{"formula": "hexagonal Pt2Ni12Si7", "sg": "P-6", "xc": "SOGGA", "remark": "doubtful: it includes the strain energy of another functional's geometry", "heat of formation [eV per atom]": -0.7}
{"formula": "tetragonal TiNb", "sg": "P4/nmm", "case": "(110) facet, film 9.2 angstroms in thickness", "xc": "DFT (LDA)", "average DOS within approximately ±0.2 eV of the Fermi level [states/eV per atom]": 1.726}
{"formula": "tetragonal YZrBi", "sg": "I4/mmm", "xc": "DFT-PBEsol", "C33 [GPa]": 154.9, "C44 [GPa]": 39.79, "Poisson's ratio (Hill)": 0.289, "polycrystalline P-wave velocity [km/s]": 3.969, "aggregate shear-wave velocity VS [km/s]": 2.161, "Debye temperature (elastic) [K]": 243.7}
{"formula": "Pb3SSe2", "sg": "C2/c", "xc": "r2SCAN+rVV10", "remark": "doubtful", "CBM effective mass [m_0]": 0.15}
{"formula": "orthorhombic NbV2Ru6Zn3", "sg": "Immm", "xc": "hybrid DFT (HSE06)", "cell volume per atom [Å³/atom]": 14}
{"formula": "RhPd4Ni4", "sg": "I4/mmm", "xc": "MACE-MPA-0 (machine-learned potential)", "lowest zone-centre optic mode frequency (negative when imaginary) [cm-1]": 96.89}
{"formula": "orthorhombic HfZr2AlN", "sg": "Cmcm", "xc": "hybrid DFT (HSE06)", "average DOS within approximately ±0.4 eV of the Fermi level [states/eV per atom]": 0.394, "alloy formation enthalpy from the Cmcm parent compounds Hf3AlN and Zr3AlN [meV per atom]": 0.205}
{"formula": "hexagonal Cs2AgAuTe2", "sg": "P-6m2", "case": "Sr at the Cs position, 1/8 substitution", "xc": "hybrid DFT (HSE06)", "calculated energy gap between occupied and unoccupied states [eV]": 0.000}
{"formula": "cubic TaMo15", "sg": "Pm-3m", "case": "neutral Mo-site vacancy (site 1 of 4), 32-atom supercell", "xc": "r2SCAN+SOC", "average DOS within approximately ±0.4 eV of the Fermi level [states/eV per atom]": 0.594}
{"formula": "monoclinic PtTa2Te6", "sg": "C2/m", "xc": "rVV10", "cell volume per atom [Å³/atom]": 28}
{"formula": "Ir2Rh", "sg": "P-3m1", "case": "(0001) surface, 13.2 Å film", "xc": "DFT (LDA)", "work function φ [eV]": 5.9}
{"formula": "H2P2ZrO6", "case": "F at the O position in a sheet, 1/18 substitution", "xc": "hybrid DFT (HSE06)", "remark": "doubtful", "electron affinity χ [eV]": 1.2}
{"formula": "BaMn2PAs", "sg": "I4mm", "xc": "optB88-vdW", "average DOS within approximately ±0.2 eV of the Fermi level [states/eV per atom]": 0.638, "spin polarisation in the vicinity of the Fermi level [%]": -29.34, "maximum local spin moment [Bohr magnetons]": 1.561}
{"formula": "rhombohedral InSnSb", "sg": "R3m", "xc": "DFT (LDA)", "average DOS within approximately ±0.2 eV of the Fermi level [states/eV per atom]": 0.440}
{"formula": "rhombohedral Sc2InSe", "sg": "R-3m", "xc": "DFT-PBEsol", "heat of formation [eV per atom]": -1.1}
{"formula": "FeCo5Pt4", "sg": "Amm2", "xc": "BEEF-vdW", "average DOS within approximately ±0.4 eV of the Fermi level [states/eV per atom]": 1.093, "spin polarisation in the vicinity of the Fermi level [%]": -58.39, "maximum local spin moment [Bohr magnetons]": 2.699}
{"formula": "monoclinic Sr4GaBi", "sg": "C2/c", "case": "(001) facet, film 12.3 angstroms in thickness", "xc": "hybrid DFT (HSE06)", "electron affinity χ [eV]": 2.4}
{"formula": "monoclinic LaY4LuO9", "sg": "Cm", "case": "S at the O position (next to 2 La and 3 Y), 1/27 substitution", "xc": "hybrid DFT (HSE06)", "calculated largest energy gap near the Fermi level [eV]": 5.034, "calculated energy gap between occupied and unoccupied states [eV]": 5.034}
{"formula": "cubic Ti3Cu", "sg": "Pm-3m", "case": "W at the Ti position, 1/24 substitution", "xc": "DFT (r2SCAN)", "average DOS within approximately ±0.4 eV of the Fermi level [states/eV per atom]": 1.327}
{"formula": "monoclinic In3GaTe3Se", "sg": "Cm", "case": "I at the Te position (site 2 of 2), 8.33% I substitution", "xc": "DFT (r2SCAN)", "a-axis lattice constant [Å]": 6.740, "cell length b [Å]": 12.31, "lattice parameter c [Å]": 7.048, "mean dopant-site bond length (CN = 2) [Å]": 2.865, "atomic volume change ΔΩ/Ω0 [%]": 2.289}
{"formula": "orthorhombic GaAl2B2N5", "sg": "Imm2", "xc": "DFT (r2SCAN)", "cell volume per atom [Å³/atom]": 9}
{"formula": "Ta2Ir2AlSb", "sg": "I-42d", "xc": "PET-MAD-S 1.6 (machine-learned potential)", "C44 [GPa]": 78.84, "Poisson's ratio (Hill)": 0.314, "polycrystalline P-wave velocity [km/s]": 4.571, "aggregate shear-wave velocity VS [km/s]": 2.383, "Debye temperature (elastic) [K]": 297.3}
{"formula": "Na2Fe2OSe2", "sg": "I4/mmm", "case": "(100) surface, 8.0 Å film", "xc": "hybrid DFT (HSE06)", "remark": "doubtful: it includes the strain energy of another functional's geometry", "E_surf [J m⁻²]": 0.7}
{"formula": "monoclinic ordered HfS1.5Se0.5", "sg": "Pm", "case": "isolated sheet, number of layers: 2", "xc": "optB88-vdW", "remark": "doubtful", "VBM depth below vacuum [eV]": 6.3}
{"formula": "monoclinic Pb3S2I2", "sg": "C2/m", "case": "(110) facet, film 12.3 angstroms in thickness", "xc": "DFT (r2SCAN)", "electron affinity χ [eV]": 3.5}
{"formula": "V4Mo2MnFe", "sg": "Pmm2", "xc": "PET-OMat-S (machine-learned potential)", "Hill-averaged shear modulus GH [GPa]": 83.96, "E_Hill [GPa]": 222.3, "highest Gamma-point phonon wavenumber of the calculated cell [cm-1]": 311.0, "alloy formation enthalpy from the Pmma parent compounds V2MoMn and V2MoFe [meV per atom]": -2.179, "Poisson's ratio (Hill)": 0.324, "polycrystalline P-wave velocity [km/s]": 6.367}
{"formula": "In3NAsSb", "sg": "Cm", "xc": "hybrid DFT (HSE06)", "calculated electronic band gap [eV]": 0.0}
{"formula": "cubic ScPdNiGa", "sg": "F-43m", "case": "Hf at the Sc position, 1/8 substitution", "xc": "DFT-PBEsol", "average DOS within approximately ±0.4 eV of the Fermi level [states/eV per atom]": 0.586}
{"formula": "monoclinic BaSr5Pd4Cd4", "sg": "C2", "xc": "DFT (r2SCAN)", "calculated electronic band gap [eV]": 0.0}
{"formula": "rhombohedral cadmium(II) iodide (CdI2)", "sg": "R-3m", "xc": "HSE06+D3", "calculated min. direct gap [eV]": 3.492, "expt.": "CdI2 (P63mc): smallest direct gap = 3.8 eV (at an unstated temperature, by optical reflectivity, on a single crystal)"}
{"formula": "rhombohedral Ti5Al2N3", "sg": "R-3m", "case": "neutral interstitial Ti, 40-atom supercell", "xc": "DFT (LDA)", "average DOS within approximately ±0.4 eV of the Fermi level [states/eV per atom]": 0.507}
{"formula": "rhombohedral Sc3TiFe8", "sg": "R3m", "case": "neutral Sc-site vacancy (next to 12 Fe, 1 Sc and 3 Ti), 36-atom supercell, referenced to the pure elements", "xc": "r2SCAN+rVV10", "remark": "doubtful: it includes the strain energy of another functional's geometry", "defect formation energy [eV]": 4.6}